DFT results

According to HSE03, rhombohedral ScInS$_{2}$ (No. 160) has a calculated direct band gap of 2.043 eV.
According to HSE06, tetragonal Cs$_{2}$H$_{2}$S (No. 139) (on the lattice of Rb2H2S) has a calculated direct band gap of 3.923 eV.
According to PBEsol+D3, orthorhombic Al$_{6}$PAs$_{5}$ (No. 21) has a calculated direct band gap of 1.326 eV.
At the HSE06 level, orthorhombic Cu$_{2}$SnSSe$_{2}$ (No. 36) shows a calculated direct band gap of 0.486 eV.
At the TPSSh level, rhombohedral InGaNAs (No. 160) (-3% biaxial strain in the (0001) plane, other dimensions held) shows a calculated direct band gap of 0.660 eV.
At the rSCAN level, trigonal Al$_{3}$PAs$_{2}$ (No. 156) shows a calculated direct band gap of 2.702 eV.
According to PBE0-1/3, trigonal Sc$_{2}$GaN$_{3}$ (No. 164) (+0.5% biaxial strain in the (0001) plane) has a calculated direct band gap of 4.607 eV.
At the r²SCAN+SOC level, monoclinic Ca$_{4}$PAsBr$_{2}$ (No. 10) shows a calculated direct band gap of 1.771 eV.
At the r2SCAN level, trigonal InAlBP$_{3}$ (No. 156) (on the lattice of InAlBAs3) shows a calculated direct band gap of 0.263 eV.
At the HSE06 level, BeAg2PbTe3Se (P1) (remark: doubtful) shows a calculated direct band gap of 0.501 eV.
At the LDA level, rhombohedral SnB$_{2}$TiO$_{6}$ (No. 148) (-1.6% biaxial strain in the (11-20) plane) shows a calculated direct band gap of 1.973 eV.
At the r²SCAN+D3(BJ) level, montroydite (mercury monoxide) (No. 62) (remark: doubtful: two programs disagree under rev-vdW-DF2) shows a calculated direct band gap of 1.815 eV.
According to HSE06, MgZnO2 (P4/mmm) (-1.5% uniaxial strain along [110]) has a calculated direct band gap of 4.565 eV. In the lab, MgZnO2 (alloy, P63mc) shows a band gap of 4.5 eV (film).
At the DD-r²SCANH level, orthorhombic ZrGeO$_{4}$ (zirconium orthogermanate) (No. 65) (+0.8% biaxial strain in the (010) plane) shows a calculated direct band gap of 3.709 eV.
At the MS1 level, cubic Ba$_{2}$HfZrO$_{6}$ (No. 225) shows a calculated direct band gap of 3.788 eV.
At the GFN1-xTB (tight binding) level, lonsdaleite elemental silicon (+3% biaxial strain in the (10-10) plane, other dimensions held) shows a calculated direct band gap of 0.841 eV. Experimentally, unstrained Si (Fd-3m) has a smallest direct gap of 3.34 eV (at zone centre).
According to AM05, AlBNP (P3m1) (+1.5% biaxial strain in the (0001) plane, other dimensions held) has a calculated direct band gap of 1.218 eV.
According to HSE06, Sn2As2Te5 (P-3m1) (-1% biaxial strain in the (0001) plane) has a calculated direct band gap of 0.321 eV.
According to GW (G0W0@HSE06), rhombohedral Al$_{5}$N$_{2}$P$_{3}$ (No. 160) has a calculated direct band gap of 1.241 eV.
According to HSE06, trigonal Zr$_{2}$SnS$_{6}$ (No. 164) has a calculated direct band gap of 2.446 eV.
According to evGW@r²SCAN, monoclinic Na$_{2}$LiS$_{3}$ (No. 8) has a calculated direct band gap of 4.673 eV.
At the DD-RSH-CAM level, monoclinic Ga$_{2}$Al$_{2}$P$_{3}$Sb (No. 5) shows a calculated direct band gap of 1.762 eV.
At the r2SCAN level, orthorhombic ScGaAlN$_{3}$ (No. 44) (-1.5% uniaxial strain along [010]) shows a calculated direct band gap of 2.489 eV.
According to HSE06, rhombohedral Mg$_{2}$AlGa$_{3}$O$_{8}$ (No. 166) (+4.5% shear strain between [11-20] and [1-100]) has a calculated direct band gap of 5.336 eV, a strain-induced change in total energy of 6.615 meV atom⁻¹ and a shear stress of 4.652 GPa.
At the SCAN level, powellite (calcium molybdenum oxide) (-2% biaxial strain in the (001) plane) shows a calculated direct band gap of 3.750 eV. As measured, unstrained CaMoO4 (tetragonal scheelite, I41/a) has a band gap of 3.79 eV (powder, UV-vis diffuse reflectance).
According to HSE06, rhombohedral KPt$_{2}$Se$_{3}$ (No. 166) has a calculated direct band gap of 1.724 eV.
According to ωB97X, trigonal Ca$_{3}$STe$_{2}$ (No. 164) has a calculated direct band gap of 7.550 eV.
At the evGW0@r²SCAN level, K2HgTe2 (I4/mmm) shows a calculated direct band gap of 3.522 eV and a median of the energy distribution of optical transitions of 6.616 eV.
According to HSEsol, rhombohedral Sc$_{3}$GaAlN$_{5}$ (No. 160) (+3% uniaxial strain along [0001], other dimensions held) has a calculated direct band gap of 3.409 eV.
According to DD-RSH-CAM, trigonal ScAl$_{3}$Ga$_{2}$N$_{6}$ (No. 156) has a calculated direct band gap of 4.969 eV.
According to r2SCAN, hexagonal CsZnAs (No. 187) has a calculated direct band gap of 0.807 eV.
At the HISS+SOC level, monoclinic Be$_{3}$ZnSeTe$_{3}$ (No. 6) shows a calculated direct band gap of 2.320 eV.